Simulation summary

According to PBE+U, FeP2F12 (space group I-42d) has a lattice constant a of 7.382 angstrom and a unit cell dimension c of 14.86 angstrom. According to LDA, GeNi$_2$SiTi$_2$ (space group No. 31) has a lattice constant a of 3.634 angstrom, a b of 6.096 angstrom, a unit cell dimension c of 6.952 angstrom, a theoretical density of 6.767 g/cm3 and a mean distance to the closest neighbouring atom of 2.376 angstrom. According to PBE, MnP-type nickel monosilicide (space group No. 62) (+1.2% uniaxial strain along [001]) has a lattice constant a of 5.192 angstrom, a b of 3.325 angstrom, a unit cell dimension c of 5.686 angstrom, a theoretical density of 5.872 g/cm3, a mean distance to the closest neighbouring atom of 2.289 angstrom and a minimum first-shell coordination distance d$_{min}$ of Ni of 2.289 angstrom. As measured, NiSi (Pnma) has a = 5.18, b = 3.34, c = 5.62 Å (diffraction, on the paper's own axes). As measured, unstrained NiSi (B31 (MnP type), Pnma) has a density of 5.86 g/cm³. At the PBE level, epsilon-Ag$_3$Sn (-0.75% biaxial strain in the (001) plane) shows a lattice constant a of 4.852 angstrom, a b of 6.043 angstrom, a unit cell dimension c of 5.279 angstrom, a theoretical density of 9.489 g/cm3, a mean distance to the closest neighbouring atom of 2.981 angstrom and a minimum first-shell coordination distance d$_{min}$ of Sn of 2.995 angstrom. When Ag3Sn (Pmmn) is measured, a = 4.78, b = 5.968, c = 5.184 Å (diffraction, on the paper's own axes). When unstrained Ag3Sn (Cu3Ti type (oP8), Pmmn) is measured, the density is 9.93 g/cm³. According to PBE, Pd3NiGe2Si2 (space group Pm) (-0.75% uniaxial strain along [100]) has a lattice constant a of 5.555 angstrom, a b of 3.527 angstrom, a unit cell dimension c of 6.178 angstrom, a theoretical density of 7.947 g/cm3, a mean distance to the closest neighbouring atom of 2.426 angstrom and a minimum first-shell coordination distance d$_{min}$ of Ni of 2.404 angstrom. At the PBEsol level, HfZrO4 (space group Cmmm) shows a lattice constant a of 6.827 angstrom, a b of 6.842 angstrom, a unit cell dimension c of 3.220 angstrom, a theoretical density of 7.368 g/cm3, a mean distance to the closest neighbouring atom of 2.080 angstrom and a minimum first-shell coordination distance d$_{min}$ of Hf of 2.074 angstrom. At the PBEsol level, C$_7$Nb$_3$Ta$_4$ (space group No. 160) (+2% biaxial strain in the (0001) plane) shows a lattice constant a of 3.207 angstrom, a unit cell dimension c of 53.11 angstrom, a theoretical density of 11.45 g/cm3, a mean distance to the closest neighbouring atom of 2.237 angstrom, a minimum first-shell coordination distance d$_{min}$ of Ta of 2.230 angstrom and a maximum first-shell Ta–neighbour separation r$_{max}$ of 2.245 angstrom. At the PBE+D3(BJ) level, TaReS2Se2 (space group R3m) shows a lattice constant a of 3.325 angstrom, a unit cell dimension c of 35.23 angstrom, a theoretical density of 8.705 g/cm3 and a mean distance to the closest neighbouring atom of 2.468 angstrom. According to r²SCAN, Ni$_3$PdSi$_4$ (space group No. 6) (+2.4% uniaxial strain along [001]) has a lattice constant a of 5.253 angstrom, a b of 3.297 angstrom, a unit cell dimension c of 5.893 angstrom, a theoretical density of 6.424 g/cm3, a mean distance to the closest neighbouring atom of 2.310 angstrom and a minimum first-shell coordination distance d$_{min}$ of Ni of 2.243 angstrom. At the PBE level, SrHfO3 (space group Cmcm) shows a lattice constant a of 8.179 angstrom, a b of 8.266 angstrom, a unit cell dimension c of 8.225 angstrom, a theoretical density of 7.504 g/cm3, a mean distance to the closest neighbouring atom of 2.195 angstrom and a minimum first-shell coordination distance d$_{min}$ of O of 2.085 angstrom. Experimentally, SrHfO3 (perovskite) has a density of 7.74 g/cm³ (from unit-cell volume). At the PBE level, HfNbO4 (space group P-4m2) shows a lattice constant a of 3.578 angstrom, a unit cell dimension c of 5.147 angstrom, a theoretical density of 8.451 g/cm3, a mean distance to the closest neighbouring atom of 2.051 angstrom, a minimum first-shell coordination distance d$_{min}$ of O of 2.042 angstrom and a maximum first-shell O–neighbour separation r$_{max}$ of 2.061 angstrom. According to r²SCAN, rubidium hexafluoroarsenate (RbAsF$_6$) (space group No. 148) (remark: doubtful: two programs disagree under PBEsol) has a lattice constant a of 7.462 angstrom. As measured, it has a = 7.497 Å (single crystal, single-crystal X-ray diffraction). According to PBEsol, InSe$_4$V (space group No. 14) has a lattice constant a of 6.267 angstrom, a b of 6.345 angstrom, a unit cell dimension c of 6.361 angstrom, a theoretical density of 6.328 g/cm3, a mean distance to the closest neighbouring atom of 2.507 angstrom and a β (conventional cell) of 91.80 °. At the r²SCAN level, cubic perovskite calcium zirconate shows a lattice constant a of 4.115 angstrom, a theoretical density of 4.274 g/cm3 and a mean distance to the closest neighbouring atom of 2.228 angstrom. In the lab, it shows a = 4.02 Å (diffraction). In the lab, CaZrO3 (perovskite type, Pnma) shows a density of 4.621 g/cm³ (X-ray cell volume). According to PBE, MoN$_2$W (space group No. 44) has a lattice constant a of 2.872 angstrom, a b of 5.758 angstrom, a unit cell dimension c of 14.94 angstrom, a theoretical density of 12.41 g/cm3, a mean distance to the closest neighbouring atom of 2.179 angstrom and a minimum first-shell coordination distance d$_{min}$ of N of 2.165 angstrom. At the PBEsol level, Al (space group Fm-3m) shows a lattice constant a of 4.015 angstrom, a theoretical density of 2.768 g/cm3 and a mean distance to the closest neighbouring atom of 2.839 angstrom. Experimentally, Al (Fm-3m) has a = 4.02 Å (fcc) and a density of 2.7 g/cm³ (cast). At the LDA level, RuCuGa4 (space group Pmmm) (+1.5% biaxial strain in the (001) plane) shows a lattice constant a of 3.187 angstrom, a b of 4.405 angstrom, a unit cell dimension c of 6.494 angstrom, a theoretical density of 8.076 g/cm3, a mean distance to the closest neighbouring atom of 2.516 angstrom and a minimum first-shell coordination distance d$_{min}$ of Cu of 2.515 angstrom. At the r²SCAN level, sodium yttrium bromide (Na$_3$YBr$_6$) (space group No. 225) (at 6 GPa) shows a lattice constant a of 10.45 angstrom, a theoretical density of 3.713 g/cm3, a mean distance to the closest neighbouring atom of 2.804 angstrom, a minimum first-shell coordination distance d$_{min}$ of Y of 2.651 angstrom, a maximum first-shell Y–neighbour separation r$_{max}$ of 2.651 angstrom and a relative volume change of -17.33 %. According to PBE+U, h-thulium manganite has a lattice constant a of 6.128 angstrom and a unit cell dimension c of 11.47 angstrom. Experimentally, TmMnO3 (P63cm) has a = 6.092, c = 11.37 Å (hexagonal). According to PBE, GaO$_3$Sc (space group No. 12) (-2.4% biaxial strain in the (010) plane) has a lattice constant a of 12.66 angstrom, a b of 3.248 angstrom, a unit cell dimension c of 5.868 angstrom, a theoretical density of 4.583 g/cm3, a mean distance to the closest neighbouring atom of 1.894 angstrom and a minimum first-shell coordination distance d$_{min}$ of Ga of 1.838 angstrom. According to rev-vdW-DF2, BiSb$_3$Sn$_2$Te$_8$ (space group No. 8) (+0.75% biaxial strain in the (100) plane) has a lattice constant a of 27.58 angstrom, a b of 4.419 angstrom, a unit cell dimension c of 7.664 angstrom, a theoretical density of 6.545 g/cm3, a mean distance to the closest neighbouring atom of 3.089 angstrom and a minimum first-shell coordination distance d$_{min}$ of Te of 3.010 angstrom. At the PBE level, M'-type yttrium tantalate (-2% uniaxial strain along [010]) shows a lattice constant a of 5.171 angstrom, a b of 5.428 angstrom, a unit cell dimension c of 5.362 angstrom, a theoretical density of 7.419 g/cm3, a mean distance to the closest neighbouring atom of 1.992 angstrom and a minimum first-shell coordination distance d$_{min}$ of O of 1.884 angstrom. As measured, YTaO4 (M' monoclinic, P2/c) has a density of 7.55 g/cm³ (lightly doped phosphor). As measured, YTaO4 (P2/c) has a = 5.109, c = 5.296 Å (powder, synchrotron X-ray diffraction, on the paper's own axes). At the PBE+D3(BJ) level, Ga$_2$In$_2$Se$_3$Te (space group No. 156) shows a lattice constant a of 3.981 angstrom, a unit cell dimension c of 16.43 angstrom, a theoretical density of 5.402 g/cm3 and a mean distance to the closest neighbouring atom of 2.611 angstrom. At the PBEsol level, titanium dioxide (TiO$_2$) (space group No. 87) shows a lattice constant a of 8.669 angstrom, a unit cell dimension c of 3.767 angstrom, a theoretical density of 3.747 g/cm3 and a mean distance to the closest neighbouring atom of 1.846 angstrom. Experimentally, it has a = 10.18, c = 2.97 Å (TiO2-H (hollandite)) and a density of 3.46 g/cm³ (hollandite TiO2(H)).